Computed values

compound  space group  system  observed  method  result
hexagonal NbS2  P-6m2, hexagonal  -  NbS2 (phase not stated): formation enthalpy = -356 kJ/mol (298.15 K)  r2SCAN+rVV10  E_form -1.20 eV atom⁻¹
monoclinic AgMgGaTe3  Cm, monoclinic  -  -  r²SCAN  atomic volume 31.8 Å³/atom
TlWCl6  Cm  -  -  r²SCAN  volumetric mass density 4.17 g/cm³; cohesion energy 3.35 eV atom⁻¹
hexagonal Ca2NI  P63/mmc, hexagonal  -  -  r2SCAN+rVV10  volumetric mass density 4.09 g/cm³; cohesion energy 4.10 eV atom⁻¹
hexagonal Tc2GaC  P63/mmc, hexagonal  -  -  r²SCAN  elastic shear modulus 67 GPa; tensile modulus 181 GPa
monoclinic BiFeO3  Cm, monoclinic  -  BiFeO3 (perovskite): saturation moment per atom = 0.01 μB (in a saturating field, 5 K, weak ferromagnetism of canted antiferromagnet, epitaxial film, SQUID magnetometry)  r²SCAN  net magnetic moment μ 0.00 μ_B/atom
monoclinic Bi9O8Te3  C2/m, monoclinic  -  -  r²SCAN  volumetric mass density 9.60 g/cm³; ΔE vs. competing phases 59 meV atom⁻¹; cohesion energy 3.37 eV atom⁻¹; density of states at the Fermi level 0.15 per eV per atom
monoclinic CaGeSiO5  C2/c, monoclinic  -  -  HSE  theoretical bandgap 5.72 eV
orthorhombic perovskite CaCrO3  -  double counting: following, kelvin: 600  -  PBEsol+DMFT at 600 K, paramagnetic  paramagnetic bandgap E_g calculated with DMFT 0.0 eV; DMFT mass enhancement 3.5; DMFT Sommerfeld coefficient per mole of formula units 37.1 mJ/(mol K²); largest dynamically screened local magnetic moment along a single axis in the paramagnetic phase (DMFT) 1.8 μ_B; maximum root-mean-square z component of the instantaneous local moment in DMFT 2.30 μ_B
monoclinic Sr4MnO5  P21/m, monoclinic  -  -  r²SCAN  net magnetic moment μ 0.00 μ_B/atom
hexagonal CsNi3InSn4  P6/mmm, hexagonal  -  -  a learned potential, which relaxed it where DFT didn't  equilibrium volume predicted by a machine-learned interatomic potential 24.97 Å³/atom; ML-potential formation energy at its own relaxed geometry -0.266 eV atom⁻¹; energy above the hull after geometry optimization with a machine-learning force field alone 41 meV atom⁻¹
orthorhombic PtPb2  Pnnm, orthorhombic  -  -  r²SCAN  E_form -0.22 eV atom⁻¹
triclinic RuSi4P4  P1, triclinic  -  optical gap = 1.9 eV (at an unstated temperature, by diffuse reflectance)  HSE  theoretical bandgap 1.37 eV
Li2SrNb2O7  I4/mmm  -  -  r²SCAN  elastic shear modulus 74 GPa; tensile modulus 184 GPa
LaPdIn  P-62m  -  -  r²SCAN  volumetric mass density 8.23 g/cm³; ΔE vs. competing phases -46 meV atom⁻¹; cohesion energy 4.36 eV atom⁻¹; density of states at the Fermi level 0.91 per eV per atom
CsNbCl6  C2/c  -  -  GGA-PBE  volumetric mass density 2.72 g/cm³; ΔE vs. competing phases -34 meV atom⁻¹; cohesion energy 3.60 eV atom⁻¹
tetragonal PbPdF4  I4/mcm, tetragonal  -  -  HSE  atomic volume 15.9 Å³/atom
monoclinic Al(OH)F2·H2O  Cm, monoclinic  -  -  r2SCAN+rVV10  atomic volume 8.2 Å³/atom
rhombohedral BaAcPaTiO6  R3, rhombohedral  -  -  r²SCAN  E_form -3.43 eV atom⁻¹
cubic Cs2AgFeF6  Fm-3m, cubic  -  -  r2SCAN+U  volumetric mass density 5.22 g/cm³; ΔE vs. competing phases -27 meV atom⁻¹
tetragonal CaScNTe  P4/nmm, tetragonal  -  -  HSE  E_form -1.56 eV atom⁻¹
Cs3Au3Sb2  R-3m  start: HSE06  -  G₀W₀@HSE06  smallest direct quasiparticle gap from G0W0 on top of HSE06 2.22 eV; minimum direct gap minus fundamental gap (G0W0 on HSE06) 0.03 eV
tetragonal ThNi8BeSi4  I4/mcm, tetragonal  -  -  GGA-PBEsol  PBEsol orientation-averaged coefficient of linear thermal expansion α at 300 K in the full quasiharmonic approximation 10.5 ppm/K; fraction of the positive thermal expansion canceled by negative-Grüneisen modes at 300 K (PBEsol) 0.0 %
orthorhombic Ca2BN2F  Immm, orthorhombic  -  Ca2BN2F (orthorhombic, Pnma): density = 2.745 g/cm³ (from X-ray cell)  r²SCAN  volumetric mass density 2.78 g/cm³; ΔE vs. competing phases 70 meV atom⁻¹; cohesion energy 5.50 eV atom⁻¹
TlSn2Br5  I4/mcm  -  -  HSE06+D3  theoretical minimum direct energy gap 3.23 eV; volumetric mass density 5.65 g/cm³; ΔE vs. competing phases -23 meV atom⁻¹
orthorhombic Ba3CeS7  Imm2, orthorhombic  -  -  r2SCAN+rVV10  net magnetic moment μ 0.00 μ_B/atom
tetragonal SrGa4  I4/mmm, tetragonal  -  -  r2SCAN+rVV10  theoretical bandgap 0.00 eV
trigonal MnCo3Ge2  P-3m1, trigonal  -  -  r²SCAN  E_form -0.19 eV atom⁻¹
trigonal Ag2PtCl6  P-31m, trigonal  -  -  r²SCAN  volumetric mass density 5.16 g/cm³; cohesion energy 2.77 eV atom⁻¹
orthorhombic BaThO3  Cmcm, orthorhombic  -  BaThO3 (phase not stated): density = 7.66 g/cm³ (given as specific gravity)  r²SCAN  volumetric mass density 7.61 g/cm³; ΔE vs. competing phases 94 meV atom⁻¹; cohesion energy 6.84 eV atom⁻¹
trigonal MgV2N4  P-3m1, trigonal  -  -  r2SCAN+rVV10  volumetric mass density 3.93 g/cm³; cohesion energy 5.35 eV atom⁻¹
rhombohedral Ba3Ho4O9  R3, rhombohedral  -  -  GGA-PBEsol  E_form -3.30 eV atom⁻¹